Simulation summary

At the LDA level, RbAuI4O12 (C2) shows a calculated maximum bandgap in the neighbourhood of the Fermi energy of 2.103 eV and a calculated E_gap (HOMO-LUMO) of 2.103 eV. Experimentally, it has a band gap of 2.5 eV. According to r²SCAN, the WGe2 (100) surface (Pnma) (12.7 Å thin film) has a specific surface energy of 1.95 J/m². At the r²SCAN level, the CuRhIrBa (11-20) surface (R3m) (8.7 Å thin film) (remark: doubtful) shows an electron work function of 3.43 eV. According to r²SCAN, V_As^{×} (site 1 of 2) in Ga3NPAs (P3m1) (36-atom cell, chemical potentials of the pure elements) has a defect formation energy of 2.27 eV. At the SevenNet-l3i5 (machine-learned potential) level, vanadium at the Ta position in TaTi2Si6 (C222) (substitution level 1/4) shows a substitution energy of 0.16 eV. At the r²SCAN level, NiZn4P7 (P1) (middle dopant–dopant configuration) shows a lattice parameter a of 7.186 Å, a lattice constant b of 7.567 Å, a unit-cell parameter c of 8.824 Å and a d_min(Ni–Ni) of 2.988 Å. At the r²SCAN level, the Al2ZnPtCa (100) surface (I4mm) (12.4 Å thin film) shows a mean density of states in a window of roughly ±0.2 eV centred on E_F of 0.535 states/eV per atom. At the r²SCAN level, BaSc4Al5 (P4/mmm) shows a lattice parameter a of 3.497 Å and a unit-cell parameter c of 17.74 Å. At the HSE06 level, the (001) surface of AgNO3 (P21212) (5.1 Å film) shows an electron affinity χ of 3.56 eV. According to SevenNet-l3i5 (machine-learned potential), Fe3Pt4Cu (P4/mmm) has a Hill-averaged shear modulus G_H of 49.86 GPa, an E_Hill of 139.0 GPa, an elastic modulus C11 of 324.5 GPa, an elastic modulus C12 of 136.1 GPa, an elastic modulus C13 of 185.5 GPa and an elastic modulus C33 of 309.5 GPa. According to MACE-MPA-0 (machine-learned potential), Al2Ir3Mn (P-3m1) has a cell volume per atom of 13.8 Å^3/atom. At the r²SCAN+rVV10 level, the SnCu2Ca2 (010) surface (C2/c) (11.2 Å thin film) shows an electron work function of 3.31 eV. According to PBEsol+U, VZnInF6 (P312) has a max. atomic spin moment m_s of 1.933 μ_B. According to PBEsol, C_Ge in ordered Sn0.125Ge0.125Si0.75 (Pmm2) (substitution level 1/4) has a substitution energy of 1.57 eV. At the r²SCAN level, the (100) surface of FeCuAl (P4/nmm) (7.3 Å film) shows a specific surface energy of 2.01 J/m². According to TASK, Te_Br in a sheet of Sr2SeBr2 (substitution level 1/14) (remark: doubtful: differences from other cells or methods may come from unequal k-meshes, smearings or other settings) has a max. atomic spin moment m_s of 0.474 μ_B.